Calculated properties

We ran DFT (PBE) on GaInN2 (P3m1) and found that its calculated bandgap energy is 0.21 eV. Experimentally, In0.5Ga0.5N (alloy, wurtzite, P63mc) has a band gap of 1.75 eV (film, 295 K, optical absorption).

When HgSnSTe (P4/mmm) is calculated with revPBE, the calculated bandgap energy is 0.00 eV.

When rock salt scandium(III) nitride (+3% biaxial strain in the (001) plane, other dimensions held) is calculated with DFT (PBE), the calculated bandgap energy is 0.00 eV. As measured, unstrained ScN (Fm-3m) has a band gap of 0.9 eV.

We ran HSE06+D3(BJ) on Nb3VC2 (P3m1) (+1.2% shear strain between [0001] and [11-20]) and found that its calculated bandgap energy is 0.00 eV.

We ran r2SCAN meta-GGA on Sn2SSe (Pmn21) and found that its calculated bandgap energy is 0.82 eV.

We ran HSE06@PBE on SrAl2SnO6 (R32) and found that its calculated bandgap energy is 2.19 eV.

When InGa3Al2N6 (P3m1) is calculated with rSCAN, the calculated bandgap energy is 1.27 eV.

When NbFeP (F-43m) is calculated with HSE06 hybrid DFT, the calculated bandgap energy is 1.31 eV.

We ran LDA (VWN) on NbNO (I4_1md) (+2% uniaxial strain along [110]) and found that its calculated bandgap energy is 1.03 eV. When NbNO (P21/c) is measured, the optical gap is 2.1 eV (at an unstated temperature, on a film).

We ran PBEsol+SOC on dyscrasite (Ag3Sb) (Pmm2) (+2% uniaxial strain along [001]) and found that its calculated bandgap energy is 0.00 eV. Experiment gives unstrained Ag3Sb (phase not stated) a band gap of 0 eV (metallic, no gap).

When SrSnHf2O6 (P4/mmm) is calculated with GW (G0W0@PBE), the calculated bandgap energy is 3.96 eV.

We ran HSE06 hybrid DFT on lead zirconate titanate 50/50 (P4mm) and found that its calculated bandgap energy is 3.68 eV.